Computed values

With r2SCAN+rVV10, we obtain for Ra4S3 in Pm-3m a V/N of 40.5 A^3/atom.
Calculations on stannite-type Cu2CoSiS4 with PBE yield a density of 4.00 g/cm³, an energy above the convex hull of competing phases of 65 meV atom⁻¹, an atomisation energy per atom of 4.01 eV per atom and a density of states at the Fermi level of 0.10 per eV per atom. In the lab, it shows a density of 3.9764 g/cm³ (tetragonal, calculated from X-ray cell).
Calculations on cesium gadolinium oxide (CsGdO2) in No. 194 with PBE yield a density of 6.88 g/cm³, an energy above the convex hull of competing phases of -21 meV atom⁻¹ and an atomisation energy per atom of 5.23 eV per atom.
Calculations on Os2Te3Se in R-3 with r2SCAN yield a density of 10.95 g/cm³, an energy above the convex hull of competing phases of 78 meV atom⁻¹, an atomisation energy per atom of 4.36 eV per atom and a density of states at the Fermi level of 0.04 per eV per atom.
With r2SCAN+rVV10, we obtain for Cs2Ag2ZrTe4 in C222 a modulus of elasticity in shear of 12.8 GPa and a Young's modulus (Y) of 32 GPa.
With r2SCAN, we obtain for barium lanthanum sulfide (BaLa2S4) in No. 122 a calculated bandgap energy of 2.49 eV.
With PBEsol, we obtain for KGd4O2N3 in R-3m a Hubbard-I f-to-conduction-band excitation energy of 7.9 eV.
Calculations on titanium cobalt antimonide (Ti6CoSb) in No. 200 with r2SCAN yield a net magnetization of 0.12 μB/atom.
With r2SCAN+U, we obtain for NiRuCl6 in R-3 a V/N of 20.7 A^3/atom.
Calculations on europium platinum hydride (EuPt2H6) in No. 123 with r2SCAN yield a V/N of 10.6 A^3/atom.
Calculations on potassium lithium cadmium oxide (KLiCd3O4) in No. 8 with r2SCAN yield a formation enthalpy of -1.39 eV per atom.
With r2SCAN+U with independent particles and HSE06's gap, we obtain for lithium iron niobium oxide (Li3FeNbO5) in No. 8 (gap: HSE06, wavelength: 589, thickness: 500) an IPA optical dielectric constant of 4.44.
Calculations on zirconium titanium oxide (Zr2TiO3) in No. 174 with r2SCAN yield a V/N of 12.0 A^3/atom.
Calculations on rubidium manganese oxide (Rb2Mn5O9) in No. 164 with r2SCAN+U yield a largest atom-resolved magnetic moment of 3.71 μB, a magnetization of 0.00 T and a FM stabilisation energy against the most favourable competing order of -1 meV per magnetic atom.
With r2SCAN, we obtain for chromium molybdenum oxide (CrMoO4) in No. 12 a net magnetization of 0.00 μB/atom.
Calculations on LaMn2TeO6 in No. 1 with r2SCAN yield a calculated smallest direct band-gap energy E_g,dir of 0.97 eV.
With r2SCANh, we obtain for Cs2ZnSiO4 in No. 42 a calculated bandgap energy of 4.20 eV.
Calculations on MnPdF6 in Fm-3m with r2SCAN+U yield a calculated smallest direct band-gap energy E_g,dir of 1.64 eV.
Calculations on scandium iron antimonide (Sc6FeSb) in No. 11 with PBE yield a net magnetization of 0.00 μB/atom.
With r2SCAN+rVV10, we obtain for LiF in Amm2 a formation enthalpy of -3.14 eV per atom. Experimentally, LiF (Fm-3m) has a formation enthalpy of -616 kJ/mol (298 K).
With PBEsol, we obtain for thallium barium chloride (Tl2BaCl4) in No. 139 a V/N of 29.2 A^3/atom.
With r2SCAN+rVV10, we obtain for sodium lithium europium fluoride (NaLiEu2F6) in No. 148 a largest atom-resolved magnetic moment of 6.74 μB, a magnetization of 1.29 T and a FM stabilisation energy against the most favourable competing order of 2 meV per magnetic atom.
Calculations on lithium tantalum oxide (Li3TaO4) in No. 13 with HSE06 yield a calculated bandgap energy of 6.13 eV. In experiments on Li3TaO4 (alloy, Fm-3m), the band gap is 4.65 eV.
With PBE, we obtain for lanthanum ytterbium bromide (La2Yb3Br12) in No. 147 a V/N of 30.1 A^3/atom.